First-principles data

* S₈SnTa₂Ti (space group No. 10), with the lattice vectors of TiTa₂VS₈: rVV10 density of states N(E) averaged over approximately EF ± 0.4 eV 0.404 states/eV per atom, G_VRH 31.01 GPa, E_VRH 79.34 GPa, Hill-averaged Poisson ratio 0.279
* InSe (space group No. 139), +1% (001) biaxial strain: DFT (r2SCAN) lattice strain perpendicular to the (001) planes -0.484 %
* Al₃GaSe₈Sr₂ (space group No. 6), with the lattice vectors of Ba₂Al₃GaSe₈: hybrid DFT (HSE06) average nearest-neighbor distance 2.544 angstrom, average of the 8 shortest interatomic distances from the Sr site 3.397 angstrom
* Cd₃S₄Zn (space group No. 166), under 12 GPa pressure: B1WC calculated smallest valence-to-conduction band gap at the same k-point 1.042 eV, median optical excitation energy 5.968 eV
* LuMn2Sn2 (space group I4/mmm): hybrid DFT (HSE06) (remark: not the ground state) density of states N(E) averaged over approximately EF ± 0.2 eV 0.520 states/eV per atom, largest local spin magnetic moment μ_spin 4.279 Bohr magnetons
* MoZn (space group No. 139), -1% (100) biaxial strain: hybrid DFT (HSE06) volume 14.7 Å³/atom
* EuLaNi₂O₆ (space group No. 123): MACE-MPA-0 (machine-learned potential) (remark: without LO-TO splitting) highest Γ-point phonon frequency 549 1/cm
* L10 FeNi (space group No. 123), under +4.5% shear between [001] and [110]: r2SCAN+SOC magnetization M 1.72 μB per atom [measured: unstrained Fe0.5Ni0.5 (alloy, Fm-3m): saturation moment per atom = 1.65 μB (magnetisation)]
* O₂Ti(B) (space group No. 12), +1% uniaxial deformation along [100]: DFT (r2SCAN) a-axis length 12.34 angstrom, b-axis lattice constant 3.730 angstrom, unit-cell edge length c 6.552 angstrom, calculated density 3.685 g/cc, average nearest-neighbor distance 1.856 angstrom, min. O–1NN distance 1.770 angstrom [measured: TiO2 (C2/m): a = 12.197, b = 3.754, c = 6.535 Å (on the paper's own axes); unstrained TiO2 (TiO2(B), monoclinic, C2/m): density = 3.73 g/cm³]
* GaLuO₃ (space group No. 221): rSCAN harmonic mean of the directional hole effective masses 0.797 m_e
* K2Pt4SeS5 (space group Cm): evGW0@r2SCAN calculated smallest valence-to-conduction band gap at the same k-point 2.231 eV
* hcp Fe (space group P63/mmc), +1.2% shear strain between [11-20] and [1-100]: MN12-SX (remark: doubtful: the differences between the cells may be largely numerical noise or rounding) density of states N(E) averaged over approximately EF ± 0.2 eV 0.724 states/eV per atom, mean Fermi velocity ⟨vF⟩ 6.260 10⁵ m/s
* MoNb₇ (space group No. 123), -1.5% (110) biaxial strain: MS-B86bl density of states N(E) averaged over approximately EF ± 0.2 eV 1.258 states/eV per atom
* TlI-type SSn, +2% (001) biaxial strain: DFT (LDA) calculated smallest valence-to-conduction band gap at the same k-point 0.682 eV [measured: unstrained SSn (α, orthorhombic): smallest direct gap = 1.3 eV]
* Cs4NaLiB2P4 (space group Cm): GW (G₀W₀@HSE06) calculated Eg 3.25 eV
* RhSn₂ (space group No. 225): DFT-PBEsol bulk modulus 115 GPa
* BaCaBiF (space group P4/nmm): SOGGA (remark: doubtful) harmonic mean of the directional hole effective masses 0.637 m_e
* CoPtAl6 (space group P-6m2): SCAN density of states N(E) averaged over approximately EF ± 0.2 eV 0.338 states/eV per atom
* BPt₆Zr₂ (space group No. 225): DFT-PBEsol volume 15.4 Å³/atom
* Co₈PtRh (space group No. 83), +3% equibiaxial strain in (001), other strain components zero: DFT (r2SCAN) (remark: doubtful) E(ε) − E(0) 23.92 meV atom⁻¹
* Cd₂Mg₂S₃Se (space group No. 160), with the lattice vectors of Mg₂Zn₂S₃Se: PBEsol+D3 conduction-band effective mass 0.18 m_e
* CoInMn₂ (space group No. 216): PBEsol+DMFT largest long-lived d-shell local moment in the paramagnetic state 3.288 Bohr magnetons, largest unscreened (instantaneous) d-shell local moment 3.505 Bohr magnetons
* PbPdPt2O6 (space group Cmmm): DFT (LDA) volume 12.1 Å³/atom
* CoCu₂GaSc₄ (space group No. 166), +2.4% (101̄0) biaxial strain: DFT-PBEsol density of states N(E) averaged over approximately EF ± 0.2 eV 0.626 states/eV per atom, E(ε) − E(0) 9.818 meV atom⁻¹, half-trace of the in-plane stress tensor (compression negative) 3.861 GPa